Computed values

* NbSbO₅ in Cc: HSE06 calculated band gap 4.2 eV
* CsCdP in Cmcm: r²SCAN calculated band gap 0.8 eV
* stannite Cu2CdSiTe4 in I-42m: HSE06 with spin-orbit coupling calculated band gap 1.1 eV
* NiFe₂O₄ in I-42d: HSE06 calculated band gap 2.9 eV
* Li₂CdSiSe₄ in Pmn2₁: HSE06 calculated band gap 3.0 eV
* Zn₄Ti₃Ge₃O₁₆ in P1: DD-RSH-CAM with spin-orbit coupling calculated band gap 5.4 eV
* Pb₃HfO₈ in P2: HSE06 calculated band gap 1.9 eV
* Ca₂SeS in R-3m: r2SCAN+rVV10 calculated band gap 2.5 eV
* Al₁₂O₁₇ in Cmcm: HSE06 calculated band gap 3.1 eV
* Mg₂Ti₅N₄ in P-3m1: r²SCAN calculated band gap 0.0 eV
* Mg15BePbSi15As24P8 in P1: r2SCANh calculated band gap 1.9 eV
* Ba5Zn3O in P4/mmm: HSE06 calculated band gap 0.0 eV
* ZnUHf22O24N16 in Pm: r2SCANh calculated band gap 2.7 eV
* CaZrSb in I4/mmm: r2SCAN+rVV10 calculated band gap 0.0 eV
* BeAl6As4Se4 in F-43m: G0W0 with spin-orbit coupling calculated band gap 2.8 eV
* CeTbSe₃ in R3c: HSE06 (remark: 4f levels left out) calculated band gap 3.0 eV
* Na₄CuSc₂In₃ZrS₁₂ in P2/m: HSE06 calculated band gap 1.5 eV
* AuScO₂ in P6₃/mmc: G0W0 with spin-orbit coupling calculated band gap 3.2 eV
* spinel-type Li₂MoO₄: HSE06 calculated band gap 5.5 eV
* ThZnSbN in P4/nmm: HSE06 calculated band gap 0.4 eV
* SrRu8O20 in P-421m: HSE06 calculated band gap 0.5 eV
* PbMg₄Zn₁₄Sn₃Te₂O₃₂ in C2, start: r²SCAN: GW (G0W0@r2SCAN) calculated band gap 3.6 eV
* Li₂YAu₄ in I4/mmm: r²SCAN calculated band gap 0.0 eV
* AgInW₂O₈ in P2/c: DD-r2SCANH with spin-orbit coupling calculated band gap 4.4 eV; vs measured: AgInW2O8 (P2/c): band gap 3.12 eV (nanostructure, UV-vis diffuse reflectance)